Computed values

[HISS] CuSc3P2Te2 [P-4m2]: mean electron mass = 1.17 electron masses
[PBEsol] B-type Sc2O3 [C2/m] (remark: without LO-TO splitting): top optical phonon = 672 cm⁻¹ [observed: Sc2O3 (Ia-3): highest zone-centre phonon = 669 cm⁻¹ (powder, Raman)]
[MACE-MPA-0 (machine-learned potential)] Be2N3P [Cmc21], uniaxial strain ε = -0.75% along [001]: volume = 7.9 Å³ per atom
[PBEsol] FIRb [I4/mmm]: volume = 29.7 Å³ per atom
[r²SCAN] KLiNb2O6 [R3]: energy of formation = -2.73 eV per atom
[PBEsol] In5N2P2Sb [Cm]: volume = 22.2 Å³ per atom
[PBEsol0] Cd3MgSeTe3 [R3m]: calculated band gap = 2.32 eV
[PET-OMat-S (machine-learned potential)] CNNbZr [Pmma]: volume = 11.8 Å³ per atom
[GAM] TiNbMoAl [P4mm]: volume = 16.4 Å³ per atom
[optB88-vdW] Zr8AlIn [P4/m]: density of states within about 0.4 eV of the Fermi level = 1.104 states/eV per atom
[r2SCAN+rVV10] Se2TaTe2W [P3m1], +1% (0001) biaxial strain, out-of-plane dimension fixed: mean distance to the nearest neighbour = 2.638 Å, shortest distance from Se to its first shell of neighbours = 2.572 Å, longest distance from Se to its first shell of neighbours = 2.585 Å
[vdW-DF-C09] Li2S4SnZn [I-42m]: mean electron mass = 0.26 electron masses
[HSE06] CuLuNO [P4/mmm]: calculated band gap = 0.00 eV
[PBEsol] K4Rb4SSe3 [Pm]: hole mass (harmonic mean over directions) = 1.437 m_e, shear modulus (Hill average) = 9.16 GPa, Young's modulus (Hill average) = 23.52 GPa, highest zone-centre vibration of the computed cell = 178.5 cm⁻¹, energy of mixing from RbKS and RbKSe in the Pnma structure = 1.790 meV/atom, Poisson's ratio (Hill average) = 0.284
[HSE06] MgCu2SnTe4 [I-42m]: energy of formation = -0.45 eV per atom
[r2SCAN0] MgS2 [Pa-3], (001) plane strained biaxially by -2% (remark: doubtful: the step to a band edge, which was taken from another method's bands, may not hold here): calculated band gap = 4.60 eV
[PET-OMat-S+D3(BJ) (machine-learned potential)] AgAlS4Sn [I-4]: energy of formation = -0.67 eV per atom
[r²SCAN] B4AlPSb4 [R3m]: volume = 18.6 Å³ per atom
[r2SCAN+rVV10] dizirconium silicide [I4/mcm]: energy of formation = -0.85 eV per atom [observed: formation enthalpy = -210 kJ/mol (298 K)]
[HSEsol+SOC] PbSSeSn [P2/m], (010) plane strained biaxially by +0.8%: calculated smallest direct gap = 0.223 eV, energy relative to the unstrained cell = 1.921 meV/atom, mean in-plane stress, positive in tension = 1.308 GPa
[SG4] BCu2InSe4 [I-4] (remark: without LO-TO splitting): top optical phonon = 538 cm⁻¹
[rMS-RPBEl] Ba2MnO3 [Immm], at the lattice parameters of Sr2MnO3: density of states within about 0.2 eV of the Fermi level = 0.139 states/eV per atom, spin polarisation near the Fermi level = 5.46 %, largest spin moment on one atom = 3.077 μB
[TASK] BaMgBiF [P4/nmm]: mean electron mass = 0.33 electron masses
[EAM (force field)] AuPd3 [I4/mmm], -2.25% (100) biaxial strain, out-of-plane dimension fixed: energy relative to the unstrained cell = 19.58 meV/atom, mean in-plane stress, positive in tension = -9.671 GPa